CdI2-type magnesium dibromide (P-3m1) / HSE06+D3 / formation energy: -1.67 eV per atom [measured: formation enthalpy -524.2 kJ/mol, or -1.811 eV/atom (powder, 298 K, solution calorimetry)]
ZnPd7P2 (I4/mmm) / PBEsol / 300 K nanowire resistivity for a square cross section 8 nm on a side: 28.7 μΩ-cm
ZrMo2O8 (zirconium(IV) molybdate) (C2/m) / optB86b-vdW / mean atomic volume: 14.8 Å³ per atom [measured: ZrMo2O8 (C2/c): volume 13.00 Å³/atom (diffraction)]
AlIn3P4 (P-43m) / HSE06 / calculated smallest valence-to-conduction band separation at the same k-point: 2.02 eV / crystallographic density Dx: 4.24 g/cm^3 / energy relative to competing phases: 11 meV atom⁻¹ [measured: AlIn3P4 (alloy, P63mc): band gap 2.05 eV (nanostructure, 300 K, cathodoluminescence)]
β-calcium orthosilicate / r2SCAN / net magnetization: 0.00 μB per atom
ZrS3 (P21/m) / r2SCAN+rVV10 / lattice thermal conductivity along the most conductive direction at 300 K (BTE, r2SCAN): 23.22 W m⁻¹ K⁻¹
CsGaBr4 (cesium tetrabromogallate) (Pnma), (001) surface / r2SCAN / ionisation energy: 7.25 eV
SnZnCu2SeS3 (Cm) / Boltzmann equation in r2SCAN / wave-like tunneling fraction of the lattice thermal conductivity at 300 K from the Boltzmann transport equation with r2SCAN: 1.47 % / max-to-min anisotropy ratio of the phonon thermal conductivity at 300 K from r²SCAN BTE calculations: 1.28 / lattice thermal conductivity along the least conductive direction at 300 K (BTE, r2SCAN): 7.06 W m⁻¹ K⁻¹ / r2SCAN Boltzmann-equation mean phonon linewidth relative to frequency at 300 K: 2.42 % / isotropic average of the lattice thermal conductivity at 300 K at the r2SCAN level: 7.92 W m⁻¹ K⁻¹
PdMnSb6 (C2/m) / r2SCAN / shear modulus: 33 GPa / Young's modulus E: 82 GPa
Al4NiEr (Cmcm) / r2SCAN / width of the photon-energy range with indefinite permittivity: 0.00 eV / CIELAB chroma: 1 / lightness index L*: 80 / red–green coordinate a*: -1 / CIELAB yellow-blue coordinate b*: -1 / minimum plasma frequency over polarization directions: 2.86 eV
In4Mo (Im-3m) / r2SCAN+rVV10 / net magnetization: 0.00 μB per atom
Mn8Cr3Si8 (Pnma) / r2SCAN / crystallographic density Dx: 5.82 g/cm^3 / energy relative to competing phases: 45 meV atom⁻¹ / E_coh: 4.16 eV per atom / density of states at the Fermi level: 0.44 per eV per atom
ScAsS3 (P21/m) / r2SCAN+D4 / crystallographic density Dx: 3.33 g/cm^3 / energy relative to competing phases: 51 meV atom⁻¹
CdHf2N (Cmcm) / r2SCAN / crystallographic density Dx: 12.26 g/cm^3 / E_coh: 5.65 eV per atom / density of states at the Fermi level: 0.388 per eV per atom
Pb2O3 (dilead trioxide) (P21/c) / PBEsol / frequency shift per unit pressure of the highest Gamma-point phonon: 7.53 cm⁻¹ per GPa / −∂ln ω/∂ln V of the highest-frequency phonon at Γ: 1.05 / dω/dP of the highest Raman-active mode: 7.53 cm⁻¹ per GPa / minimum Grüneisen parameter of zone-center modes above 50 cm⁻¹: -0.69 / bulk modulus B under hydrostatic conditions: 76 GPa / maximum phonon frequency ω_max at the Gamma point (no NAC): 546 cm^-1
Pd5Ta (131) (Cmmm) / r2SCAN / workfunction: 4.88 eV
Mo3GdBaKO12 (Cc) / r2SCAN+U / compression modulus: 57 GPa
Bi3SbO7 (P-1) / HSE06 / calculated E_gap: 3.65 eV [measured: band gap 2.71 eV (powder, UV-vis diffuse reflectance)]
TiMg6O8 (211) (Fm-3m) / r2SCAN / surface energy: 2.05 J/m²
InI (Cmcm) / r2SCAN+rVV10 / crystallographic density Dx: 5.58 g/cm^3 / energy relative to competing phases: -50 meV atom⁻¹ / E_coh: 2.57 eV per atom [measured: density 5.32 g/cm³ (orthorhombic, 298 K), cohesive energy 2.35 eV per atom]
Zn3CdTe4 (P-43m) / r2SCAN / calculated E_gap: 1.53 eV
Sn2Se3 (P-3m1) / r2SCAN / electrical resistivity at 300 K: 123.5 μΩ-cm
W2Gd2O9 (P21/c) / r2SCAN / crystallographic density Dx: 8.51 g/cm^3 / energy relative to competing phases: 0 meV atom⁻¹ / E_coh: 6.79 eV per atom
Al4Ru2Th3 (P-6) / the bands' velocities (r2SCAN, with PBEsol's spin-orbit correction) / unscreened plasma frequency (r2SCAN, spin-orbit corrected where applicable): 2.27 eV
Mg2Ag2TeO6 (C2/m) / r2SCAN+rVV10 / compression modulus: 80 GPa
Na2UTeO7 (Ama2) / r2SCAN / lattice thermal conductivity along the most conductive direction at 300 K (BTE, r2SCAN): 1.79 W m⁻¹ K⁻¹
Sr2ZnIrO6 (I4/m) / r2SCAN / net magnetization: 0.00 μB per atom
Ni2CaLiGe2 (Pmn21) / r2SCAN / mean atomic volume: 16.0 Å³ per atom
magnesium aluminium oxide spinel, temperature: 300 / Boltzmann equation in PBEsol / isotropic average of κph at T = 300 K from the Peierls-Boltzmann equation at the PBEsol level: 33.19 W m⁻¹ K⁻¹ / lattice thermal conductivity along the least conductive direction at 300 K (BTE, PBEsol): 33.19 W m⁻¹ K⁻¹ / ratio of highest to lowest directional lattice thermal conductivity at 300 K from the Boltzmann transport equation with PBEsol: 1.00 / phonon ⟨Γ/ω⟩ at 300 K (PBEsol, BTE): 0.80 % / relative contribution of phonon coherences to the lattice thermal conductivity at 300 K (BTE, PBEsol): 3.55 % [measured: thermal conductivity 15.1 W/(m K) (spinel, ceramic)]
Al4Co2Mn (R-3m) / r2SCAN / avg. imaginary dielectric constant from band-to-band transitions (800–2500 nm): 25.7 / spectrally averaged (700–1350 nm) volume-normalised absorption of a small nanosphere in water: 6.4 μm² per μm³ / spectrally averaged (400–700 nm) volume-normalised absorption of a small nanosphere in water: 17.4 μm² per μm³
perovskite URbO3 / r2SCAN+rVV10 / net magnetization: 0.00 μB per atom
cubic Laves phase W2Hf / PBEsol with the coupling to phonons, with spin-orbit coupling / Sommerfeld coefficient with SOC: 3.54 mJ/(mol K²)